Simulation summary

RhPdAs (space group P4/nmm), -0.8% uniaxial strain along [100] by LDA => cell volume per atom 14.8 Å³ per atom
Lu3CuO6 (space group P-1), +3% uniaxial strain along [010] by MACE-MPA-0 (machine-learned potential) => cell volume per atom 12.5 Å³ per atom
TiSiGe (space group Amm2), -0.75% biaxial strain in the (010) plane by CHGNet 0.3.0 (machine-learned potential) => cell volume per atom 15.1 Å³ per atom
In2B2N3Sb (space group Imm2, orthorhombic) by PBEsol => cell volume per atom 18.3 Å³ per atom
In4Al2N3Sb3 (space group P3m1, trigonal) by PET-OMat-S (machine-learned potential) => cell volume per atom 21.1 Å³ per atom
AgI3 (space group R-3m, rhombohedral), external pressure of 3 GPa by PBEsol => cell volume per atom 33.6 Å³ per atom
chalcostibite CuSbS2, under uniaxial strain of -1.2% in the [010] direction by CHGNet 0.3.0+D3(BJ) (machine-learned potential) (remark: doubtful: it relaxed to a cell whose proportions differ from the given one's by over 8%) => cell volume per atom 19.6 Å³ per atom; vs experimental value: unstrained CuSbS2 (Pnma): volume = 20.70 Å³/atom (diffraction)
In2W3O12 (space group Pbcn) by r2SCAN+D3(BJ)+SOC => cell volume per atom 18.3 Å³ per atom; vs experimental value: volume = 18.38 Å³/atom (diffraction)
CaVCrB6 (space group Imm2), -0.8% biaxial strain in the (001) plane by PET-OMAD-S (machine-learned potential) => cell volume per atom 9.1 Å³ per atom
Ba4CoCuSi6 (space group Fmm2, orthorhombic) by r²SCAN => cell volume per atom 25.1 Å³ per atom
AgGa2PSe2 (space group I-4m2, tetragonal) by r²SCAN => cell volume per atom 23.2 Å³ per atom
BN (space group P-6m2, hexagonal) by rev-vdW-DF2 => cell volume per atom 8.8 Å³ per atom; vs experimental value: BN (F-43m): volume = 5.91 Å³/atom (diffraction)
C6H8I4Hg2N2 (space group P-1, triclinic) by r2SCAN+D4 => cell volume per atom 18.0 Å³ per atom
Ca8Co (space group Fm-3m, cubic), under uniaxial strain of -1.5% in the [110] direction by r²SCAN => cell volume per atom 38.1 Å³ per atom
Mg2HfBiO6 (space group R3, rhombohedral), biaxially strained by +2.4% in the (0001) plane by PET-MAD-S 1.6 (machine-learned potential) => cell volume per atom 12.3 Å³ per atom
TeO3 (space group R-3c, rhombohedral), under uniaxial strain of -0.8% in the [0001] direction by r²SCAN => cell volume per atom 11.5 Å³ per atom; vs experimental value: unstrained TeO3 (R-3c): volume = 11.35 Å³/atom (diffraction)